DFT results

Pd3Ni4 (space group #166), spins ferromagnetic | r²SCAN | density of states N(E) averaged over approximately EF ± 0.4 eV: 1.022 states/eV per atom | degree of spin polarisation around EF: -54.44 % | largest single-site spin moment (m_max): 1.016 μ_B
Ca3SnTi2O9 (space group #65) | GGA-PBEsol | effective mass of electrons: 1.20 m_0
zincblende HgSe, on the lattice of CdSe | GGA-PBEsol (remark: without LO-TO splitting) | highest-frequency Γ mode without LO–TO splitting: 131 cm-1 [experiment: unstrained HgSe (F-43m): highest zone-centre phonon 133 cm⁻¹ (90 K, Raman scattering)]
HgZn5Se6 (space group #6), +1% biaxial strain in the (001) plane | mBJ | directionally averaged hole effective mass (harmonic mean): 0.449 m_0
fcc Cu | GGA-PBEsol | N(EF): 0.300 states/eV per atom | average band velocity magnitude at EF: 10.96 10⁵ m/s | arithmetic mean of the Voigt and Reuss shear moduli: 58.23 GPa | modulus of elasticity (Hill average): 156.2 GPa | elastic modulus C11: 204.0 GPa | elastic modulus C12: 144.5 GPa [experiment: shear modulus 48.3 GPa (fcc), Young's modulus 117 GPa (bulk material), C11 169 GPa, C12 121.4 GPa (single crystal, 300 K)]
zincblende AlSb | B3PW91 | computed band-gap energy: 2.16 eV [experiment: band gap 1.6 eV]
GaTe, two-dimensional (2D) nanosheet, on the lattice of GaSe | GGA-PBEsol | electron affinity χ: 3.66 eV
Pt3RuGe2Si2 (space group Pm) | SCAN | density of states N(E) averaged over approximately EF ± 0.2 eV: 0.189 states/eV per atom
AuAgCd2 (space group Pmm2) | optB88-vdW | N(EF): 0.255 states/eV per atom | average band velocity magnitude at EF: 13.54 10⁵ m/s
BiMnVO6 (space group #102) | PBE+U | largest single-site spin moment (m_max): 3.830 μ_B
HfTiS2Se2, sheet, +1.5% uniaxial strain along a shortest lattice vector | GGA-PBE (remark: doubtful) | electron affinity χ: 5.51 eV
ordered PbTe0.5S0.5 (space group #46), on the lattice of In2TeS | WC (remark: doubtful) | density of states N(E) averaged over approximately EF ± 0.2 eV: 0.252 states/eV per atom
cubic V3Si, +2% biaxial strain in the (001) plane | GGA-PBEsol | mass density: 5.852 g/cm³ | avg. NN distance rNN: 2.369 Å | smallest first-neighbour distance of silicon: 2.586 Å | longest Si bond length in the first coordination shell: 2.637 Å | lattice strain Δd/d0 of the (001) planes: -1.931 % [experiment: unstrained V3Si (Pm-3n): density 5.7 g/cm³ (298 K)]
MoGeSi (space group #99) | r²SCAN (remark: doubtful: it includes the strain energy of another functional's geometry) | formation energy per atom: -0.27 eV atom⁻¹
HfVS4 (space group #12), spins alternating (010) planes | GGA-PBE | density of states N(E) averaged over approximately EF ± 0.4 eV: 0.484 states/eV per atom | largest single-site spin moment (m_max): 1.297 μ_B
ordered Na0.4Li0.6F (space group #139) | GGA-PBE | atomic volume: 10.6 Å3/atom
ScBiO2Se (space group #107) | PW91 | effective mass of electrons: 0.33 m_0
CoSbO4 (space group #119), +1.6% biaxial strain in the (100) plane | r2SCAN+rVV10 (remark: doubtful) | largest single-site spin moment (m_max): 1.750 μ_B
SrFeCO2 (space group P4/mmm) | PW91+U | atomic volume: 12.4 Å3/atom
CdSnO3 (space group #155) | GGA-PBE (remark: doubtful) | directionally averaged hole effective mass (harmonic mean): 1.784 m_0
AuIn3 (space group #12), -2.25% biaxial strain in the (001) plane, other dimensions held | GGA-PBEsol | avg. NN distance rNN: 2.852 Å | smallest first-neighbour distance of indium: 2.780 Å | longest In bond length in the first coordination shell: 3.495 Å
Hf3VCN3 (space group #38), spins alternating (100) planes | optB88-vdW | density of states N(E) averaged over approximately EF ± 0.4 eV: 0.395 states/eV per atom | largest single-site spin moment (m_max): 0.599 μ_B
Li6MgCl8 (space group #225), -0.75% biaxial strain in the (110) plane | DFT-LDA | elastic strain energy: 0.676 meV atom⁻¹ | direction-averaged in-plane stress σip (positive for tension): -0.591 GPa
SrTiO3 (space group #160) | GGA-PBEsol | computed minimum direct band gap: 2.378 eV [experiment: SrTiO3 (cubic perovskite, Pm-3m): smallest direct gap 3.75 eV]
Sn2GeSiO8 (space group Cmmm), +3% biaxial strain in the (001) plane | GGA-PBE | longest Sn bond length in the first coordination shell: 2.190 Å | lattice strain Δd/d0 of the (001) planes: -1.767 %
Li2SnTeO6 (space group R3) | MACE-MPA-0+D3(BJ) (machine-learned potential) | arithmetic mean of the Voigt and Reuss shear moduli: 85.36 GPa | modulus of elasticity (Hill average): 212.1 GPa | elastic modulus C11: 236.2 GPa | elastic modulus C12: 66.68 GPa | elastic modulus C13: 95.76 GPa | elastic modulus C33: 248.4 GPa
ordered Ta0.5Nb0.5Se4 (space group #89), -2.25% biaxial strain in the (001) plane, other dimensions held | GGA-PBE | density of states N(E) averaged over approximately EF ± 0.2 eV: 0.260 states/eV per atom | elastic strain energy: 11.75 meV atom⁻¹ | direction-averaged in-plane stress σip (positive for tension): -3.444 GPa
InI, two-dimensional (2D) nanosheet | GLLB-SC | effective mass of electrons: 0.25 m_0
TiBrCl (space group #70) | PET-OMat-S (machine-learned potential) | atomic volume: 22.8 Å3/atom
BaSrZr2O6 (space group #38) | GGA-PBEsol | effective mass of electrons: 0.58 m_0
AlBN2 (space group Amm2) | optB88-vdW | computed minimum direct band gap: 3.423 eV
MoPb2 (space group #180) | DFT-LDA | formation energy per atom: 0.69 eV atom⁻¹